Simulation summary

Calculations on a neutral C vacancy defect (site 1 of 4) in triclinic Ta5Zr2C7 [#2] (28-atom simulation cell) with GGA-PBEsol yield a density of states within about 0.4 eV of the Fermi energy of 0.298 states/eV per atom.
With BLYP+D3, we obtain for a Ba-on-Rb substitution in cubic perovskite rubidium cadmium fluoride (substituted fraction x = 1/8) (remark: doubtful) a substitution energy E_sub of -1.06 eV.
Calculations on an ultrathin sheet of trigonal WSeS (tungsten sulfoselenide) [#164] (2-layer) with HSE06@PBE yield an EA of 3.95 eV.
With GGA-PBEsol, we obtain for cubic TaScSrBaO6 [#216] a static ε_r of 81.6.
Calculations on AlIn5N3P3 [P31m] with GGA-PBE yield a density of states within about 0.4 eV of the Fermi energy of 0.143 states/eV per atom and a ΔE_mix vs. P3m1 Al2NP and P3m1 In2NP of 24.82 meV per atom.
Calculations on the (10-10) rhombohedral FeCo surface [#166] (slab thickness = 5.7 Å) with GGA-PBEsol (remark: doubtful) yield a density of states within about 0.2 eV of the Fermi energy of 1.098 states/eV per atom and a spin polarisation near the Fermi level of -64.57 %.
With GGA-PBE, we obtain for a Ge-on-Al substitution in a sheet of AlCl3 (aluminum chloride) (25% Ge-doped) a distance between the outermost atomic planes of 2.783 angstrom, a ⟨d_NN⟩ (dopant site, 6-fold coordination) of 2.493 angstrom and a relative variation of the area per atom of 3.303 %.
With HSEsol, we obtain for an ultrathin sheet of monoclinic NiCoBr4 [#12] (2-layer) a net magnetization of 0.83 μB per atom.
With GGA-PBEsol, we obtain for a (100) thin film of ordered W0.5Mo0.5GeSi (thickness: approx. 8 Å, indexing: ordered cell) a density of states within about 0.2 eV of the Fermi energy of 0.678 states/eV per atom.
With WC, we obtain for orthorhombic Ti (titanium) [#63] a computed energy band gap of 0.00 eV. Experimentally, Ti (P63/mmc) has a band gap of 0 eV (a metal, no gap).
Calculations on orthorhombic TaScH2 [#47] with GGA-PBEsol yield a density of states within about 0.4 eV of the Fermi energy of 0.395 states/eV per atom.
Calculations on the (111) CaF2-type nickel disilicide surface (slab thickness = 9.4 Å) with GGA-PBEsol yield a WF of 4.60 eV. Experiment gives NiSi2 (Fm-3m) a work function of 5.03 eV.
With GGA-PBE, we obtain for a Sb-on-Pt substitution in cubic PtCs2H6 [#225] (substituted fraction x = 1/4) (remark: doubtful: it includes the strain energy of another functional's geometry) a substitution energy E_sub of 4.88 eV.
With GGA-PBE, we obtain for AlHf2VO8 [I-4] a computed largest gap near E_F of 1.702 eV and a computed energy gap between occupied and unoccupied states of 1.702 eV.
With GGA-PBEsol, we obtain for a Cd-on-Ga substitution in tetragonal GaPd5As [#123] (substituted fraction x = 1/4) a unit-cell edge length a of 3.947 angstrom, a c lattice constant of 6.867 angstrom, a ⟨d_NN⟩ (dopant site, 12-fold coordination) of 2.813 angstrom and a volume change per atom of 1.147 %.
With PET-MAD-S 1.6 (machine-learned potential), we obtain for tetragonal WGeSi [#107] a c44 of 153.8 GPa.
With DFT-LDA, we obtain for the (100) surface of In2O3 [C2/m] (19.3 Å film) an EA of 6.09 eV. In experiments on In2O3 (Ia-3), the electron affinity is 4.3 eV.
Calculations on Ga substituting for Si in a sheet of Si2CO2 (1 in 8) with HSE06 hybrid DFT (remark: doubtful: the k-mesh, or the interpolation on it, may be too coarse) yield a WF of 7.06 eV.
Calculations on the (010) orthorhombic PdTiSi2 surface [#31] (slab thickness = 17.2 Å) with PBE+rVV10L yield a density of states within about 0.2 eV of the Fermi energy of 0.513 states/eV per atom.
With HSE06@PBE, we obtain for monoclinic YCl3 (yttrium chloride) [#12] a computed smallest direct gap of 6.202 eV.
With GGA-PBEsol, we obtain for a neutral Ni vacancy defect in monoclinic NiCoHfSi2 [#12] (30-atom simulation cell) a density of states within about 0.4 eV of the Fermi energy of 0.587 states/eV per atom.
Calculations on a neutral S vacancy defect (site 3 of 7) in triclinic ordered HfPtS3.5Se0.5 [#1] (pure-element reservoirs, 24-atom supercell) with optB88-vdW (remark: doubtful: it includes the strain energy of another functional's geometry) yield an E_form of 2.17 eV.
With GGA-PBE, we obtain for the (100) surface of LuOs2Si2 [I4/mmm] (6.2 Å film) a density of states within about 0.2 eV of the Fermi energy of 0.758 states/eV per atom.
Calculations on a neutral As vacancy defect in zinc blende aluminum arsenide (32-atom simulation cell) with r2SCAN meta-GGA yield a computed largest gap near E_F of 1.154 eV and a computed energy gap between occupied and unoccupied states of 0.000 eV. Experimentally, undoped AlAs (F-43m) has a band gap of 2.13 eV (indirect).
Calculations on the (101) tetragonal AlKTe2 surface [#140] (slab thickness = 8.0 Å) with DFT-LDA (remark: doubtful: it includes the strain energy of another functional's geometry) yield a surface energy of 0.47 J m-2.
With GGA-PBE, we obtain for a neutral P vacancy in Al3GaP4 [P-43m] (32-atom cell, from the pure elements) an E_form of 4.06 eV.
Calculations on an ultrathin sheet of rhombohedral bismuth telluride [#166] (thickness 1 layer) with rev-vdW-DF2 yield a VBM depth below vacuum of 5.59 eV. Experiment gives Bi2Te3 (R-3m) an ionisation energy of 5.3 eV (photoemission threshold).
With r2SCAN+rVV10, we obtain for monoclinic ordered Sn0.1875Si0.125Ge0.6875 [#6] a volume of 24.5 Å³/atom.
With revPBE, we obtain for the (110) tetragonal LaB5P surface [#99] (slab thickness = 5.9 Å) (remark: doubtful: it includes the strain energy of another functional's geometry) a surface energy of 1.96 J m-2.
Calculations on monoclinic ordered Mg0.25Cd0.25Zn0.5O [#6] with AM05 yield a computed largest gap near E_F of 0.967 eV and a computed energy gap between occupied and unoccupied states of 0.967 eV.
Calculations on rock salt indium nitride [#225] with TPSS yield a density of states within about 0.4 eV of the Fermi energy of 0.016 states/eV per atom.
With GGA-PBE, we obtain for a neutral O vacancy defect in α-quartz silica (Si-rich environment, 27 atoms per supercell) an E_form of 1.13 eV.